Simulation summary

We ran r²SCAN on zinc blende ScP and found that its energy of formation is -1.16 eV per atom. Experimentally, ScP (Fm-3m) has a formation enthalpy of -343 kJ/mol (298 K, Knudsen effusion at 1767-2209 K). When AgZnInTe3 [I-42d] is calculated with HSE06, the energy of formation is -0.47 eV per atom. We ran r²SCAN on A15 Ti3Pd and found that its energy of formation is -0.34 eV per atom. When Y8MnAl7O24 [P-1, no. 2] is calculated with r²SCAN0, the energy of formation is -3.62 eV per atom.